{"compound": "Ta3Nb3Ga2N2", "space_group": "Cm", "method": "r2SCAN", "mass density [g/cm^3]": 11.41, "⟨d_NN⟩ [angstrom]": 2.264, "cell parameter a [angstrom]": 10.58, "lattice parameter b [angstrom]": 3.295, "c-axis lattice parameter [angstrom]": 8.257, "interaxial angle β in the conventional cell [deg]": 90.06}
{"compound": "CsCl-type ScZn", "system": "(110) slab, d_slab = 14.0 Å", "method": "PBEsol", "surface energy per unit area [J m-2]": 1.48}
{"compound": "scheelite LuVO4", "system": "substitutional calcium on the lutetium site, 1 out of 4", "observed": "undoped LuVO4 (I41/amd): band gap = 3.79 eV (normal-incidence reflectance maximum)", "method": "HSE06", "theoretical widest gap in the density of states around E_F [eV]": 3.655, "theoretical HOMO-LUMO energy gap ΔE_HL [eV]": 0.000, "net magnetic moment of the simulation cell (spin only) [Bohr magnetons]": 0.988, "highest spin moment of any atom [Bohr magnetons]": 0.176}
{"compound": "Au3Ag", "space_group": "P6_3/mmc", "system": "neutral silver vacancy defect, 24-site supercell, μ_Ag at the Ag-rich limit", "method": "LDA", "ΔE_f [eV]": 1.36}
{"compound": "1T-CrTe2", "space_group": "P-3m1", "system": "neutral Te vacancy, 27-atom cell, Cr-rich", "method": "r2SCAN", "remark": "doubtful: it includes the strain energy of another functional's geometry", "ΔE_f [eV]": 1.01}
{"compound": "Mg2VI6", "space_group": "P-1", "method": "BEEF-vdW", "highest spin moment of any atom [Bohr magnetons]": 2.680}
{"compound": "Ca2Ir2GeSi", "space_group": "P4mm", "system": "neutral iridium vacancy defect, 24-atom supercell, elemental reference states", "method": "MACE-MPA-0 (machine-learned potential)", "ΔE_f [eV]": 1.86}
{"compound": "SrAl2S4", "space_group": "Cccm", "system": "neutral strontium vacancy defect, 28-site supercell", "method": "r2SCAN", "theoretical widest gap in the density of states around E_F [eV]": 3.792, "theoretical HOMO-LUMO energy gap ΔE_HL [eV]": 0.202}